{"compound": "cubic zinc hexafluorozirconate", "method": "DFT-PBE", "lattice constant a [angstrom]": 8.151}
{"compound": "FeB4", "space_group": "Pnnm", "method": "DFT-PBEsol", "lattice constant a [angstrom]": 4.471, "cell parameter along the b axis [angstrom]": 5.266, "c-axis lattice parameter [angstrom]": 2.989, "theoretical density [g cm⁻³]": 4.676, "mean nearest-neighbor separation [angstrom]": 1.759, "shortest interatomic distance [angstrom]": 1.701, "experimental value": "a = 4.579, b = 5.298, c = 2.999 Å (orthorhombic Pnnm, single crystal X-ray diffraction, on the paper's own axes)"}